r²SCAN run on ordered ScPdGa0.5Al1.5 in Cm, No. 8 finished: mean atomic volume = 17.1 A^3/atom
r²SCAN run on TiNpCdO6 in P-31c, No. 163 finished: mean atomic volume = 13.0 A^3/atom
r²SCAN run on Ta11Ni2Se8 in Pnnm, No. 58 finished: mean atomic volume = 19.3 A^3/atom; vs observed: volume 18.81 Å³/atom (293 K, diffraction)
r2SCAN+rVV10 run on TlLiBr4 in I-4, No. 82 finished: mean atomic volume = 31.3 A^3/atom
r²SCAN run on Zr4P3S in R-3m finished: mean atomic volume = 18.6 A^3/atom
r2SCAN+rVV10 run on PuNaKCl6 in P-31c, No. 163 finished: mean atomic volume = 30.4 A^3/atom
r2SCAN+rVV10 run on InLiK2Br6 in P2_1/c, No. 14 finished: mean atomic volume = 29.1 A^3/atom
r2SCAN+U run on PuCrBa2O6 in Fm-3m, No. 225 finished: mean atomic volume = 14.2 A^3/atom
r²SCAN run on Ga8Pd3Ca3 in C2/m, No. 12 finished: mean atomic volume = 18.4 A^3/atom
r²SCAN run on GaAg2Y in P6_3/mmc, No. 194 finished: mean atomic volume = 20.3 A^3/atom
r²SCAN run on Pb2TlSbO6 in C2/c, No. 15 finished: mean atomic volume = 14.3 A^3/atom
r²SCAN run on SnNi7 in Fm-3m, No. 225 finished: mean atomic volume = 11.6 A^3/atom
r2SCAN+rVV10 run on Tl5RbBr6 in C2/m, No. 12 finished: mean atomic volume = 36.6 A^3/atom
r²SCAN run on Zn3PdY3Si2 in P-62m, No. 189 finished: mean atomic volume = 19.2 A^3/atom
r²SCAN run on Zn2RuY in P2_1/m, No. 11 finished: mean atomic volume = 17.6 A^3/atom
r²SCAN run on GaIr4Sc3 in Pmmm, No. 47 finished: mean atomic volume = 15.8 A^3/atom